Simulation summary

| compound | symmetry | case | theory | remark | result | observed |
|---|---|---|---|---|---|---|
| delafossite cuprous aluminate | R$\bar{3}$m, #166 | +3% uniaxial deformation along [1$\bar{1}$00] | HSE | doubtful: the result may have an error that comes from the set-up or the analysis | mean atomic volume 10 Å³ per atom | unstrained CuAlO2 (R-3m): volume 10.04 Å³/atom (diffraction) |
| Ba1 H1 I1 S1 | P6$_3$mc, #186 | - | r²SCAN | - | unit-cell edge length a 5.260 Å; c-axis lattice parameter 11.37 Å; density ρ 3.623 g/cm³; average nearest-neighbor distance 2.303 Å | - |
| HfNi2Si2 | I4/mmm | +0.75% uniaxial strain along [100] | vdW-DF2 | - | mean atomic volume 14 Å³ per atom | - |
| Li1 Nb1 Rh1 Tl1 | F$\bar{4}$3m, #216 | - | vdW-DF-C09 | without LO-TO splitting | highest optical phonon frequency at Γ 400 cm^-1 | - |
| pyrochlore Lu$_2$Pt$_2$O$_7$ | - | biaxial ε$_∥$ = -3.6%, (111) plane | mBJ | - | direction-averaged hole mass m$_h$ (harmonic mean) 1.828 mₑ | - |
| Ta8Nb3 | C2/m | - | SOGGA | - | DOS near E$_F$ (about ±0.4 eV) 1.356 states/eV per atom | - |
| La1 Nd2 O1 Sn1 | P4/mmm, #123 | - | SevenNet-0 (machine-learned potential) | - | formation energy from the elements -1.6 eV/atom | - |
| CdSnO$_3$ (cadmium metastannate) | R$\bar{3}$c, #167 | (0001) plane strained biaxially by +2%, remaining dimensions unchanged | r²SCAN | - | median energy of optical excitations 7.878 eV; strain energy 13.57 meV/atom; mean in-plane stress (negative in compression) 8.802 GPa | - |
| Ge1 Pt3 Sc1 | P4mm, #99 | constrained to the YPt$_3$Ge lattice | r²SCAN | doubtful | G$_H$ 35.47 GPa; Poisson's ratio (Voigt–Reuss–Hill average) 0.368; longitudinal acoustic velocity (polycrystalline average) 3.679 km s⁻¹; transverse sound velocity v$_t$ of the polycrystalline aggregate 1.683 km s⁻¹; elastic Debye temperature θ$_D$ 213.0 K | - |
| Ge1 Si1 Y1 | Cmcm, #63 | - | WC | - | formation energy from the elements -0.7 eV/atom | - |
| Au1 Fe1 Y2 | P4/mmm, #123 | biaxial ε$_∥$ = -0.75%, (001) plane | HSE | doubtful | net magnetization 0.5 μB per atom | - |
| Ge2 Mo1 Ti3 | P$\bar{3}$m1, #164 | - | PET-OMat-S (machine-learned potential) | - | mean atomic volume 16 Å³ per atom | - |